Calculated properties

| crystal | symmetry | system | method | theoretical band gap [eV] | experiment |
|---|---|---|---|---|---|
| GeSi3O8 | Cmmm | +1.6% biaxial strain in the (001) plane | r2SCAN+rVV10 | 4.76 | - |
| ordered Mg0.75Zn0.25O | R-3m | - | WC | 3.26 | - |
| ZrHfSi2O8 | I-4m2 | -4.5% (001) biaxial strain | HSE06@PBE | 7.20 | - |
| Bi2MnSe4 | - | two-dimensional structure | DFT-HSE06 | 1.58 | - |
| MoOS | P4/nmm | using the ZrOS cell parameters | HSE06+D3(BJ) | 0.00 | - |
| SnZnO2 | P4/nmm | - | HSE06@PBE | 1.84 | - |
| Si2As2O | Cmc21 | - | HSE06@PBE | 1.66 | - |
| AlScYN3 | P3m1 | ε = +2.4% along [1-100], all other strain components zero | GW (G0W0 from LDA) | 1.15 | - |
| BiKS2 | Imma | - | DFT-PBEsol | 0.00 | BiKS2 (R-3m): band gap = 1.55 eV (powder, diffuse reflectance) |
| palmierite-type V2Sr3O8 | - | - | DFT-HSE06 | 5.23 | band gap = 3.75 eV (powder, UV-vis diffuse reflectance) |
| TiHf3CN3 | P4mm | - | DFT-PBE | 0.00 | - |
| Hf3Ge3N8 | R3 | - | PBE0@PBE | 4.18 | - |
| cubic diamond (C) | - | - | DFT-r2SCAN | 4.33 | band gap = 5.5 eV (diamond) |
| tetragonal PbTiO3 | P4mm | +1.5% biaxial strain in the (001) plane | r2SCANh | 2.74 | - |
| InCl | Cmcm | - | HSE06@PBE | 1.65 | - |
| Sc2AlLaO6 | P-3m1 | - | DFT-HSE06 | 4.54 | - |
| Sn2CaSrO6 | Fm-3m | under 2.5 GPa pressure | DFT-HSE06 | 3.61 | - |
| NbCr4MoC6 | P-6m2 | - | DFT-PBEsol | 0.00 | - |
| Cs4ZrSnI12 | R-3m | +2.25% biaxial strain in the (11-20) plane | HSE06@PBE | 1.35 | - |
| GaAl2In3Se6 | - | two-dimensional structure, +2.25% uniaxial strain along the shortest lattice vector, other dimensions fixed | HSE06@PBE | 2.16 | - |
| ordered In0.5Ga0.5N | P4/mmm | using the InScN2 cell parameters | DFT-PBE | 0.00 | In0.5Ga0.5N (alloy, wurtzite, P63mc): band gap = 1.75 eV (film, 295 K, optical absorption) |
| tetragonal ZrO2 | - | under uniaxial strain of -1.6% in the [100] direction | DFT-PBE | 4.04 | unstrained ZrO2 (tetragonal, P42/nmc): band gap = 5.8 eV |
| TaHf6C7 | R-3m | - | PW91 | 0.00 | - |
| Al3As2Sb | Imm2 | +1.12% shear strain between [100] and [001] | DFT-PBE | 1.11 | - |
| Ca2TiSnO6 | Pmm2 | - | rSCAN | 3.41 | - |
| NiRuCl6 | C2 | - | DFT (LDA) | 0.00 | - |
| SnTiPb2O6 | Pmm2 | - | DFT-PBEsol | 1.66 | - |
| Al2Ga3InAs6 | P3m1 | - | DFT-PBEsol | 0.18 | - |
| chalcopyrite AgAlS2 | I-42d | - | DFT-r2SCAN | 2.50 | band gap = 3.13 eV (single crystal, room-temperature gap) |
| Mg2ZnO3 | I4/mmm | - | HSE06@PBE | 4.32 | - |
| Ni2Pd3IrFe2 | Pmmm | - | optB88-vdW | 0.00 | - |
| zinc-blende BP | F-43m | +1.2% biaxial strain in the (110) plane | PBE0 | 2.54 | unstrained BP (F-43m): band gap = 2.0 eV (298 K) |